optB88-vdW predicts that WMoS2Se2 (P-6m2) has a calculated direct band gap of 0.686 eV. Measurements on WMoS2Se2 (alloy, P63/mmc) find an optical gap of 1.74 eV (nanostructure, UV-Vis absorbance).

HSE06@PBE predicts that YAlO3 (yttrium orthoaluminate) (C2/m) has a calculated direct band gap of 5.817 eV.

HSE06@PBE predicts that KAlMo2O8 (P-3m1) (-1.2% biaxial strain in the (0001) plane) has a calculated direct band gap of 5.681 eV.

mBJ gives MgScAlO4 (R3m) a calculated direct band gap of 4.832 eV.

LDA+U predicts that Pb3ZrHf2O9 (Cm) has a calculated direct band gap of 2.954 eV.

HSE06@PBE predicts that ordered Hg0.25Zn0.75S (P3m1) has a calculated direct band gap of 1.729 eV.

HSE06@PBE gives ordered Ga0.75Al0.25N (P3m1) (+3% equibiaxial strain in (0001)) a calculated direct band gap of 3.208 eV. In experiments on Ga0.75Al0.25N (alloy, P63mc), the band gap is 3.95 eV (film, 106 nm, 300 K, spectroscopic ellipsometry).

DFT (r2SCAN) gives GeSi5 (Pmma) (-2.4% uniaxial strain along [010], other dimensions held) a calculated direct band gap of 0.572 eV.

PBE0@PBE predicts that HfSnSi2O8 (I-4m2) (-1.5% (001) biaxial strain, out-of-plane dimension fixed) has a calculated direct band gap of 5.885 eV.

DFT (LDA) gives KLiTa2O6 (R3) (+2.4% equibiaxial strain in (0001)) a calculated direct band gap of 2.617 eV.

HSE06@PBE gives alpha-gallium oxide (+1.6% equibiaxial strain in (0001)) a calculated direct band gap of 4.177 eV. In the lab, unstrained Ga2O3 (α (corundum), R-3c) shows a smallest direct gap of 5.3 eV.

DFT (PBE) predicts that MgGeN2 (magnesium germanium nitride) (P3m1) (+1% equibiaxial strain in (0001)) has a calculated direct band gap of 0.171 eV. In experiments on MgGeN2 (Pna21), the band gap is 4.28 eV (film, optical transmittance).

DFT (PBEsol) gives MgSiN2 (magnesium silicon nitride) (P3m1) (keeping the MgGeN2 lattice) a calculated direct band gap of 1.027 eV. Experiment gives MgSiN2 (Pna21) a smallest direct gap of 6.35 eV (film, optical transmittance).

HSE03 gives cubic perovskite barium titanate (uniaxially strained by +1% along [110]) a calculated direct band gap of 2.908 eV. Experimentally, unstrained BaTiO3 (Pm-3m) has a band gap of 3.41 eV (thermal gap from high-temperature equilibrium conductivity (above 600 C), conductivity minimum vs PO2).

HSE06@PBE predicts that InGa5N6 (P31m) (+1% equibiaxial strain in (10-10)) has a calculated direct band gap of 2.428 eV.

rev-vdW-DF2 predicts that Sn4S2SeTe (Pm) (-1.5% (001) biaxial strain, out-of-plane dimension fixed) has a calculated direct band gap of 0.684 eV.

DFT (PBE) gives ScTaO4 (scandium tantalate) (Pc) a calculated direct band gap of 3.134 eV.

DFT (PBEsol) gives stishovite (SiO2) (P42/mnm) (at 6 GPa) a calculated direct band gap of 5.474 eV. In the lab, SiO2 (P42/mnm) at ambient pressure shows an optical gap of 8.75 eV (single crystal, 290 K, optical absorption threshold).

revPBE+D3(BJ) predicts that monoclinic sodium carbonate (+3.6% (100) biaxial strain, out-of-plane dimension fixed) has a calculated direct band gap of 4.141 eV.

revPBE+D3(BJ) predicts that InAlAsSb (Pm) has a calculated direct band gap of 0.251 eV.

DFT (LDA) predicts that TeSe5 (C2) (+1.5% biaxial strain in the (010) plane, other dimensions held) has a calculated direct band gap of 0.198 eV.

DFT (PBEsol) predicts that TiSiCO6 (P2) has a calculated direct band gap of 3.686 eV.

GW (G0W0@PBE) gives h-boron nitride (-3% (0001) biaxial strain, out-of-plane dimension fixed) a calculated direct band gap of 5.503 eV. Experimentally, BN (hexagonal (layered), P63/mmc) has a smallest direct gap of 6.42 eV (film, 300 K, photocurrent excitation spectroscopy).

PBE0@PBE predicts that ordered Ga0.25Al0.75N (Pm) has a calculated direct band gap of 5.366 eV. In the lab, Ga0.25Al0.75N (alloy, P63mc) shows a band gap of 5.2 eV (film, doped, 295 K, photoluminescence).